Calculated properties

Experiment gives AuCu (P4/mmm) a volume of 14.39 Å³/atom (diffraction). tetra-auricupride (AuCu) was studied in N12, where its volume equals 14.5 Å³ per atom.